Calculated properties

* monoclinic CaLaFeTiO6 in #7: r²SCAN+U E above hull 13 meV/atom, density 5.35 g/cm^3
* tetragonal BaAuSn3 in #107: PBEsol with spin–orbit coupling maximum phonon energy 21 meV
* tetragonal Hf3GeO8 in #121, O 1s core-level photoemission, reference: IrO2, in space group 136: r²SCAN core-electron binding energy (CEBE) measured from the VB top 528.24 eV, core-level shift (CLS) -1.76 eV, initial-state core-level shift -3.49 eV, screening contribution to ΔEB 1.73 eV
* tetragonal TaCl4F in #82: r²SCAN+rVV10 (remark: without LO-TO splitting) highest Γ-point phonon frequency 545 cm^-1
* MgFe3Cr8O16 in P-4m2, at 300 K: r²SCAN+U κph 19 W/m·K, kL (no isotope scattering) 19 W/m·K, lattice thermal conductivity at a grain size of 100 nm 7.8 W/m·K, thermal diffusivity due to phonons 6.5 mm²/s, isochoric heat capacity per unit volume 2.87 MJ/(m³ K), heat-capacity-weighted anharmonic linewidth (% of frequency) 0.76
* rhombohedral CaSnN2 in #166, mobile electrons: HSE06 with spin–orbit coupling thermoelectric power (TEP) at room temperature with doping of 1e+18 per cubic centimetre -290 μV K⁻¹, thermoelectric power (TEP) at room temperature with doping of 1e+19 per cubic centimetre -118 μV K⁻¹, thermoelectric power (TEP) at room temperature with doping of 1e+20 per cubic centimetre -31 μV K⁻¹
* monoclinic BaSrHfZrO6 in #4, absolute temperature 300 K: r²SCAN phononic part of the thermal conductivity for heat flow along the crystallographic a axis 2.1 W/m·K, κL,b 2.2 W/m·K, c-axis lattice thermal conductivity 1.6 W/m·K
* CeHf3O8 in P1, holes: HSE06 with spin–orbit coupling peak thermoelectric power factor per relaxation time at room temperature 9.6 ×10¹⁰ W/(m K² s), peak thermoelectric power factor per relaxation time at 600 K 24 ×10¹⁰ W/(m K² s), peak thermoelectric power factor per relaxation time at 900 K 31 ×10¹⁰ W/(m K² s)
* Ag3BO3 in R-3c, electrons: r²SCAN with spin–orbit coupling thermoelectric power (TEP) at 900 K with doping of 1e+18 per cubic centimetre -561 μV K⁻¹, thermoelectric power (TEP) at 900 K with doping of 1e+19 per cubic centimetre -373 μV K⁻¹, thermoelectric power (TEP) at 900 K with doping of 1e+20 per cubic centimetre -186 μV K⁻¹
* orthorhombic Ca2Bi2O7 in #74: r²SCAN volume per atom 14.1 Å³/atom
* orthorhombic Hf3Ni2Si3 in #63: r²SCAN zero-point volume expansion 0.41 % of volume, equilibrium volume at room temperature 15.19 Å³/atom, density at room temperature 10.07 g/cm^3, static bulk modulus B0 179 GPa, bulk modulus at 0 K 176 GPa, bulk modulus at room temperature 173 GPa; vs observed: volume = 15.35 Å³/atom (diffraction), density = 9.97 g/cm³ (orthorhombic, X-ray density, X-ray diffraction)
* beta-zirconium diiodide: r²SCAN with spin–orbit coupling (remark: The undoped crystal's own electrons and holes change the coefficient by 10 μV/K or more up to 10¹⁸ per cm³ at 300 K, up to 10²⁰ at 600 K and up to 10²⁰ at 900 K, and the second set's often at heavier doping and lower temperature too. Those values, of which some even have their sign reversed, hang on the gap, and on giving electrons and holes the same relaxation time. r2SCAN usually makes a gap too narrow. HSE06 gives these bands a gap of 0.65 eV) intrinsic Seebeck coefficient along the a axis at room temperature -365 μV K⁻¹, intrinsic Seebeck coefficient along the a axis at 600 K -260 μV K⁻¹, intrinsic Seebeck coefficient along the a axis at 900 K -194 μV K⁻¹, Sb (undoped, 300 K) 237 μV K⁻¹, Sb (undoped, 600 K) 171 μV K⁻¹, Sb (undoped, 900 K) 136 μV K⁻¹